Simulation summary

N3 Ta2 Zr1 (space group C2/m, No. 12)
functional: DFT (PBE)
lattice constant a: 13.79 Å
lattice constant b: 3.168 Å
lattice constant c: 6.316 Å
density: 12.24 g/cm³
mean distance to the nearest neighbour: 2.201 Å
β of the conventional cell: 103.2 °

O8 Pb1 Ru3 (space group Cmmm, No. 65), under biaxial strain of -1.5% in the (001) plane
functional: DFT (PBE)
lattice constant a: 6.457 Å
lattice constant b: 6.568 Å
lattice constant c: 6.479 Å
density: 7.716 g/cm³
mean distance to the nearest neighbour: 1.971 Å
shortest distance from Ru to its first shell of neighbours: 1.917 Å

ordered WSe<sub>1.75</sub>S<sub>0.25</sub> (space group Cm, No. 8)
functional: PBE+D3(BJ)
lattice constant a: 26.07 Å
lattice constant b: 3.264 Å
lattice constant c: 5.652 Å
density: 9.336 g/cm³
mean distance to the nearest neighbour: 2.503 Å
β of the conventional cell: 102.5 °

Hg3 S2 Se1 (space group C2, No. 5)
functional: PBE+D3(BJ)
lattice constant a: 7.280 Å
lattice constant b: 4.229 Å
lattice constant c: 19.18 Å
density: 8.376 g/cm³
mean distance to the nearest neighbour: 2.429 Å
β of the conventional cell: 90.36 °

Hf2 O8 Ti1 Zr1 (space group Cmmm, No. 65), under biaxial strain of -2.4% in the (010) plane
functional: DFT (PBEsol)
lattice constant a: 6.575 Å
lattice constant b: 6.809 Å
lattice constant c: 6.152 Å
density: 7.525 g/cm³
mean distance to the nearest neighbour: 1.987 Å
shortest distance from Zr to its first shell of neighbours: 2.058 Å

In2 Te3, two-dimensional (2D) nanosheet
functional: DFT-LDA
lattice constant a: 4.143 Å
mean distance to the nearest neighbour: 2.885 Å
height between the outermost atoms: 6.945 Å
shortest distance from Te to its first shell of neighbours: 2.835 Å
longest distance from Te to its first shell of neighbours: 3.087 Å

Al1 Hf3 Si3 Ti1 (space group Pm, No. 6)
functional: DFT (PBEsol)
lattice constant a: 5.240 Å
lattice constant b: 3.719 Å
lattice constant c: 6.852 Å
density: 8.639 g/cm³
mean distance to the nearest neighbour: 2.549 Å
β of the conventional cell: 90.81 °

Al1 B1 N2 (space group R3m, No. 160), under biaxial strain of -1% in the (0001) plane
functional: DFT (r2SCAN)
lattice constant a: 2.824 Å
lattice constant c: 14.01 Å
density: 3.389 g/cm³
mean distance to the nearest neighbour: 1.637 Å
shortest distance from Al to its first shell of neighbours: 1.791 Å
longest distance from Al to its first shell of neighbours: 1.872 Å

Re1 S1 Se1 (space group P-6m2, No. 187)
functional: PBE+D3(BJ)
lattice constant a: 3.151 Å
lattice constant c: 12.37 Å
density: 9.281 g/cm³
mean distance to the nearest neighbour: 2.466 Å

L10 NiFe (space group P4/mmm, No. 123), +0.75% [001] uniaxial strain
functional: DFT (PBE)
lattice constant a: 2.509 Å
lattice constant c: 3.602 Å
density: 8.385 g/cm³
mean distance to the nearest neighbour: 2.509 Å
shortest distance from Ni to its first shell of neighbours: 2.509 Å
longest distance from Ni to its first shell of neighbours: 2.528 Å
observed: unstrained NiFe (tetrataenite, P4/mmm): density 8.28 g/cm³; unstrained NiFe (tetrataenite, tetraauricupride type, P4/mmm): a = 2.533, c = 3.582 Å (primitive tetragonal cell, Z=1)

Cl6 Cs1 Rb1 Zr1 (space group F-43m, No. 216)
functional: DFT (PBE)
lattice constant a: 10.60 Å
density: 2.910 g/cm³
mean distance to the nearest neighbour: 2.766 Å

Nb1 O8 Ta1 V2 (space group C2/m, No. 12), -3% [100] uniaxial strain
functional: DFT (PBE)
lattice constant a: 9.159 Å
lattice constant b: 6.068 Å
lattice constant c: 4.804 Å
density: 6.267 g/cm³
mean distance to the nearest neighbour: 1.999 Å
shortest distance from Nb to its first shell of neighbours: 1.994 Å

Fe4 Ge2 Sm1 (space group Pnnm, No. 58)
functional: DFT (PBE)
lattice constant a: 6.662 Å
lattice constant b: 7.787 Å
lattice constant c: 4.100 Å

Cr4 Gd1 Si2 (space group P4<sub>2</sub>/mnm, No. 136)
functional: PBE+U
lattice constant a: 7.104 Å
lattice constant c: 4.030 Å

Cu1 Fe5 Se6 (space group R-3, No. 148), under biaxial strain of +1% in the (0001) plane
functional: DFT (PBE)
lattice constant a: 6.667 Å
lattice constant c: 15.28 Å
density: 6.915 g/cm³
mean distance to the nearest neighbour: 2.472 Å
shortest distance from Fe to its first shell of neighbours: 2.406 Å
longest distance from Fe to its first shell of neighbours: 2.629 Å

TaMn<sub>2</sub> Laves phase
functional: DFT (PBEsol)
lattice constant a: 4.747 Å
lattice constant c: 7.792 Å
density: 12.70 g/cm³
mean distance to the nearest neighbour: 2.475 Å
shortest distance from Mn to its first shell of neighbours: 2.298 Å
longest distance from Mn to its first shell of neighbours: 2.449 Å
observed: a = 4.86, c = 7.94 Å (MgZn2 type (C14))

Ag1 Au2 In2 (space group P3m1, No. 156), under biaxial strain of +1.5% in the (0001) plane
functional: PBE+D3(BJ)
lattice constant a: 3.091 Å
lattice constant c: 24.77 Å
density: 11.85 g/cm³
mean distance to the nearest neighbour: 2.943 Å
shortest distance from Au to its first shell of neighbours: 2.850 Å
longest distance from Au to its first shell of neighbours: 3.091 Å

Hf3NbO8 (space group Pm-3m)
functional: DFT (r2SCAN)
lattice constant a: 5.021 Å
density: 9.922 g/cm³
mean distance to the nearest neighbour: 2.172 Å
shortest distance from Hf to its first shell of neighbours: 2.175 Å
longest distance from Hf to its first shell of neighbours: 2.175 Å

C3 Sn1 (space group P-4m2, No. 115)
functional: DFT (PBE)
lattice constant a: 2.982 Å
lattice constant c: 4.666 Å
density: 6.193 g/cm³
mean distance to the nearest neighbour: 1.809 Å
shortest distance from Sn to its first shell of neighbours: 2.118 Å
longest distance from Sn to its first shell of neighbours: 2.118 Å

Br1 I1 Pb1, two-dimensional (2D) nanosheet
functional: DFT (PBEsol)
lattice constant a: 4.452 Å
mean distance to the nearest neighbour: 3.089 Å
height between the outermost atoms: 3.522 Å

Ba3 Ca1 O1 P2 (space group P4/mmm, No. 123)
functional: DFT (PBE)
lattice constant a: 4.534 Å
lattice constant c: 11.71 Å
density: 3.656 g/cm³
mean distance to the nearest neighbour: 2.725 Å

Co2 Ge1 Ni2 Si3 (space group Pm, No. 6)
functional: DFT (PBEsol)
lattice constant a: 5.222 Å
lattice constant b: 3.155 Å
lattice constant c: 5.788 Å
density: 6.829 g/cm³
mean distance to the nearest neighbour: 2.270 Å
β of the conventional cell: 90.03 °

Al2 F8 K1 Tl1 (space group Cmmm, No. 65), under biaxial strain of +1% in the (001) plane
functional: DFT (PBEsol)
lattice constant a: 7.250 Å
lattice constant b: 7.250 Å
lattice constant c: 6.228 Å
density: 4.559 g/cm³
mean distance to the nearest neighbour: 1.984 Å
shortest distance from K to its first shell of neighbours: 2.891 Å

C1 O1 Zr2 (space group R-3m, No. 166)
functional: DFT (PBE)
lattice constant a: 3.288 Å
lattice constant c: 16.32 Å
density: 6.864 g/cm³
mean distance to the nearest neighbour: 2.305 Å

ScInGa2N4 (space group Pm), +3% uniaxial strain along [100]
functional: DFT (PBE)
lattice constant a: 5.534 Å
lattice constant b: 3.352 Å
lattice constant c: 5.881 Å
density: 5.408 g/cm³
mean distance to the nearest neighbour: 2.016 Å
shortest distance from Ga to its first shell of neighbours: 1.959 Å

Mg3 Ni2 Ti1 (space group Fd-3m, No. 227)
functional: DFT (PBE)
lattice constant a: 11.61 Å
observed: a = 11.618 Å (X-ray powder diffraction)

O6 Pb2 Ta1 Zr1 (space group P4/mmm, No. 123), at 8 GPa
functional: DFT (r2SCAN)
lattice constant a: 5.744 Å
lattice constant c: 4.055 Å
density: 9.713 g/cm³
mean distance to the nearest neighbour: 2.171 Å
shortest distance from Ta to its first shell of neighbours: 1.977 Å
longest distance from Ta to its first shell of neighbours: 2.028 Å

epsilon-TiH2 (space group I4/mmm), -1% biaxial strain in the (110) plane
functional: DFT (PBEsol)
lattice constant a: 3.185 Å
lattice constant c: 4.094 Å
density: 3.991 g/cm³
mean distance to the nearest neighbour: 1.893 Å
shortest distance from H to its first shell of neighbours: 1.893 Å
longest distance from H to its first shell of neighbours: 2.279 Å
observed: unstrained TiH2 (tetragonal, I4/mmm): density 3.9 g/cm³; unstrained TiH2 (ε, face-centred tetragonal, I4/mmm): a = 4.44 Å (face-centred tetragonal cell, cathodically formed hydride layer)

Pt2 Se6 Ti1 (space group P-3m1, No. 164)
functional: PBE+D3(BJ)
lattice constant a: 3.688 Å
lattice constant c: 15.66 Å
density: 8.210 g/cm³
mean distance to the nearest neighbour: 2.534 Å
shortest distance from Ti to its first shell of neighbours: 2.589 Å
longest distance from Ti to its first shell of neighbours: 2.589 Å

SnSi4C5 (space group P3m1)
functional: DFT (PBEsol)
lattice constant a: 3.176 Å
lattice constant c: 13.06 Å
density: 4.239 g/cm³
mean distance to the nearest neighbour: 1.901 Å
shortest distance from Si to its first shell of neighbours: 1.843 Å
longest distance from Si to its first shell of neighbours: 1.933 Å

Al2 As1 Ga1 Sb2 (space group Imm2, No. 44), at 6 GPa
functional: DFT (PBEsol)
lattice constant a: 4.123 Å
lattice constant b: 12.36 Å
lattice constant c: 5.818 Å
density: 4.952 g/cm³
mean distance to the nearest neighbour: 2.460 Å
shortest distance from Sb to its first shell of neighbours: 2.569 Å

Ca1 O8 Sr1 W2 (space group I-4, No. 82), at 15 GPa
functional: DFT (r2SCAN)
lattice constant a: 5.142 Å
lattice constant c: 10.93 Å
density: 7.166 g/cm³
mean distance to the nearest neighbour: 1.878 Å
mean distance from the Sr site to its 8 nearest neighbours: 2.420 Å